Calculated properties

We ran DFT (r2SCAN) on SiO$_2$ in #63 (+1% biaxial (100) strain at constant perpendicular cell length) and found that its average nearest-neighbor distance ⟨d$_{NN}$⟩ is 1.614 Å, its smallest first-neighbour distance of oxygen is 1.610 Å and its first-shell O bond distance (max.) is 1.620 Å.

We ran DFT (PBEsol) on NiO in P42/mmc and found that its elastic stiffness constant C$_{44}$ is 42.63 GPa, its Poisson's ratio ν$_H$ in the Hill approximation is 0.377, its polycrystalline P-wave velocity is 6.655 km s⁻¹, its aggregate shear-wave velocity V$_S$ is 2.958 km s⁻¹ and its θ$_D$ from elastic constants is 467.6 K. Experimentally, NiO (Fm-3m) has a longitudinal speed of sound of 6.58 km/s (298 K), a transverse speed of sound of 3.68 km/s (293 K) and a Debye temperature of 579 K (298 K, from elastic constants, sound velocities). Experimentally, NiO (R-3m) has a Poisson's ratio of 0.28 (single crystal, 298 K, Voigt-Reuss-Hill average of measured pseudocubic elastic constants).

When InSe in #140 is calculated with PET-OMAD-S (machine-learned potential) (remark: without LO-TO splitting), the highest Γ-point phonon frequency is 230 cm^-1. As measured, InSe (γ (3R), R3m) has a highest zone-centre phonon of 225 cm⁻¹ (single crystal, A1 nonpolar mode, Raman scattering).

When W2MoCrN4 in P3m1 is calculated with DFT (PBEsol), the average DOS within approximately ±0.4 eV of the Fermi level is 0.515 states/eV per atom.

We ran SevenNet-l3i5 (machine-learned potential) on ordered Cd$_2$Ge$_{0.5}$Si$_{0.5}$O$_4$ in #156 and found that its shear modulus (VRH average) is 21.87 GPa, its VRH Young's modulus is 60.87 GPa, its elastic stiffness constant C$_{11}$ is 101.2 GPa, its elastic stiffness constant C$_{12}$ is 79.90 GPa, its elastic stiffness constant C$_{13}$ is 77.22 GPa and its elastic stiffness constant C$_{33}$ is 214.5 GPa.

We ran GFN1-xTB (tight binding) on AlB$_3$N$_3$P in #25 and found that its electron effective mass m* is 0.71 m_e.

We ran r2SCAN+D3(BJ) on Bi$_2$Ag$_3$SbS$_6$ in #164 (at 6 GPa) and found that its calculated minimum direct band gap is 0.946 eV.

We ran PBE+D3 on ordered SnS$_{1.5}$Se$_{0.5}$ in #8 (-0.75% (100) biaxial strain) and found that its strain energy is 1.206 meV/atom and its mean in-plane stress σ$_∥$ (positive = tensile) is -1.038 GPa.